First-principles data

Formula	Symmetry	Method	Result	experiment
TaHf2RbO7	Pnma	r²SCANh	electronic dielectric constant 3.33; min ω_opt(Γ) 13 cm⁻¹; maximum zone-center phonon frequency with LO-TO splitting 967 cm⁻¹	-
α-stannous selenide	Pnma	r²SCAN+rVV10	crystallographic density Dx 6.10 g cm⁻³; energy relative to competing phases 5 meV per atom; cohesive energy (E_coh) 3.56 eV per atom	density 6.18 g/cm³ (orthorhombic distorted rock salt, 300 K), cohesive energy 619 kJ/mol (heats of formation)
CrBaP2O7	P-1	r²SCAN+U	formation energy from the elements -2.71 eV per atom	-
Mn2BPN4	I-4	HSE06	calculated Eg^dir 3.52 eV	-
PdIBr	I-4	r2SCAN	volume 30.7 Å^3/atom	-
indium monoiodide	Fm-3m	r2SCAN	volume 42.4 Å^3/atom	InI (Cmcm): volume 37.20 Å³/atom (diffraction)
LaTl2RbSeS2	P21/m	r²SCAN+rVV10	volume 33.1 Å^3/atom	-
IrO3	P6322	r2SCAN	crystallographic density Dx 9.54 g cm⁻³; energy relative to competing phases 106 meV per atom; cohesive energy (E_coh) 4.52 eV per atom; total density of states (TDOS) at EF 0.63 per eV per atom	-